ZrSnS₄ [#10], at a pressure of 1 GPa by HSE06 hybrid DFT -> calculated band gap E_g 0.4 eV
V [#229] by GGA-PBEsol -> bulk modulus K 198 GPa [measured: bulk modulus 155.6 GPa (cubic, single crystal, 300 K, from single-crystal elastic constants)]
TaVO₅ [#6], at a pressure of 3 GPa by MACE-MPA-0 (machine-learned potential) -> atomic volume 13 Å3/atom [measured: TaVO5 (Pnma) at ambient pressure: volume 16.19 Å³/atom (diffraction)]
cubic ReO₃, +1% [001] uniaxial strain by GGA-PBE -> calculated band gap E_g 0.0 eV [measured: unstrained ReO3 (Pm-3m): band gap 0 eV (metallic, no gap)]
TiBr₂, freestanding sheet by r2SCAN meta-GGA -> hole eff. mass (directional harmonic avg.) 2.175 m_0
GeZr₂O₆ [#21] by GGA-PBE -> formation energy -2.7 eV/atom
HfZr3O8 [R-3m] by MACE-MPA-0+D3(BJ) (machine-learned potential) -> formation energy -3.6 eV/atom
Li₂Pd [#160] by rev-vdW-DF2 -> formation energy -0.2 eV/atom
WMo₂ReS₈ [#25] by DFT-LDA (remark: doubtful: it includes the strain energy of another functional's geometry) -> formation energy -0.9 eV/atom
GaAl₂PAs₂ [#156], +2.25% (0001) biaxial strain by GW (G0W0 from PBE) -> calculated minimum direct band gap 1.330 eV
Ti3Al5 [Pmmm] by GGA-PBEsol -> density of electronic states g(E) within roughly 0.2 eV on either side of the Fermi level 0.583 states/eV per atom
Bi₃SbSe₂Te₄, freestanding sheet, biaxially strained in plane by +1.5% by PET-OMat-S (machine-learned potential) -> ΔE vs. the undeformed cell 2.905 meV/atom, average in-plane stress (tensile positive) 0.926 N/m
CuCl [F-43m], on the lattice of CuBr by GFN1-xTB (tight binding) -> Poisson's ratio (Hill) 0.254, polycrystalline P-wave velocity 3.892 km/s, polycrystalline shear wave velocity 2.235 km/s, Debye temperature from elastic constants 254.5 K [measured: unstrained CuCl (F-43m): Debye temperature 180.4 K (from elastic constants); unstrained CuCl (zincblende, F-43m): Poisson's ratio 0.396 (Hill average from single-crystal stiffnesses, ultrasonic pulse), longitudinal speed of sound 3.512 km/s (Hill average from single-crystal stiffnesses, ultrasonic pulse), transverse speed of sound 1.456 km/s (Hill average from single-crystal stiffnesses, ultrasonic pulse)]
ordered Sn₀.₅Si₀.₅C [#156] by MACE-MPA-0 (machine-learned potential) -> lowest optical-branch frequency at the BZ center (negative for an imaginary mode) 73.20 1/cm
Ba₂PbHf₃O₉ [#123] by MACE-MPA-0 (machine-learned potential) -> Hill shear modulus 92.23 GPa, Young's modulus E in the Hill approximation 233.4 GPa, C11 306.6 GPa, C12 97.19 GPa, C13 93.91 GPa, C33 306.6 GPa
HfGeO₄ [#65] by HSE06 hybrid DFT -> calculated band gap E_g 3.2 eV
Al2TaNbO8 [Cm], +1.5% biaxial strain in the (001) plane, other dimensions held by GGA-PBE -> average electron effective mass 1.67 m_0
Co₄N [#221], lattice fixed to that of Mn₄N by HSEsol -> total magnetic moment per atom 1.4 μ_B/atom
cubic perovskite GeTiO₃ by revPBE (remark: doubtful) -> hole eff. mass (directional harmonic avg.) 1.534 m_0
TaWCo₆ [#187] by PET-OMat-S (machine-learned potential) -> bulk modulus K 243 GPa
ordered Al₀.₅Ga₀.₅P₀.₅As₀.₂₅Sb₀.₂₅ [#8], -0.5% (100) biaxial strain by GGA-PBEsol -> longest As–neighbour distance in the first coordination sphere 2.475 angstrom, out-of-plane strain ε_⊥ for the (100) orientation 0.256 %
Li2CdSnS4 [Pmn21], +1.2% biaxial strain in the (001) plane by GGA-PBEsol -> average electron effective mass 0.25 m_0
L10 PtMn, +2% [001] uniaxial strain by GGA-PBEsol (remark: doubtful: the run may have ended in a false, metastable or unconverged electronic or spin state) -> density of electronic states g(E) within roughly 0.4 eV on either side of the Fermi level 0.602 states/eV per atom, highest spin magnetic moment among all atomic sites 3.439 Bohr magnetons, ΔE vs. the undeformed cell 3.105 meV/atom, uniaxial stress (tension positive) 3.882 GPa [measured: unstrained PtMn (P4/mmm): ordered moment 4.3 μB (powder, for Mn, 295 K, neutron diffraction)]
SrCd2As2 [P-3m1], on the lattice of SrCd2P2 by GGA-PBE -> lowest optical-branch frequency at the BZ center (negative for an imaginary mode) 65.72 1/cm